C15 HfNi2 (Fd-3m, no. 227) by GGA-PBEsol → lattice constant a 6.825 Å, density 12.37 g/cm³, mean distance to the nearest neighbour 2.552 Å [lab value: a = 6.906 Å (diffraction)]